- cubic NbC, +0.75% uniaxial strain along [111]: r2SCAN meta-GGA V/N 11 Å^3/atom; vs measured: unstrained NbC (Fm-3m): volume = 11.16 Å³/atom (diffraction)
- HfCd6O8 in Fm-3m: SevenNet-0 (machine-learned potential) (remark: without LO-TO splitting) top zone-centre optical mode 560 1/cm